First-principles data

We ran GGA-PBE on tetragonal niobium dioxide in No. 141 (at 6 GPa) and found that its electronic density of states near the Fermi level (within about 0.2 eV) is 0.242 states/eV per atom.

When L12 trinickel aluminide is calculated with r²SCAN, the electronic density of states near the Fermi level (within about 0.2 eV) is 0.576 states/eV per atom, the average band velocity magnitude at E_F is 3.194 10⁵ m/s, the spin polarisation near the Fermi level is -62.43 % and the maximum spin magnetic moment on a single atom is 0.327 Bohr magnetons. Experiment gives Ni3Al (Pm-3m) an ordered moment of 0.075 μB (cubic Cu3Au type (L1_2), for Ni, magnetisation).

When AgTe3 in Im-3m is calculated with GGA-PBEsol (remark: doubtful), the electronic density of states near the Fermi level (within about 0.2 eV) is 0.388 states/eV per atom and the average band velocity magnitude at E_F is 8.399 10⁵ m/s.

We ran GGA-PBE on hexagonal tantalum carbide in No. 194 and found that its electronic density of states near the Fermi level (within about 0.2 eV) is 0.449 states/eV per atom.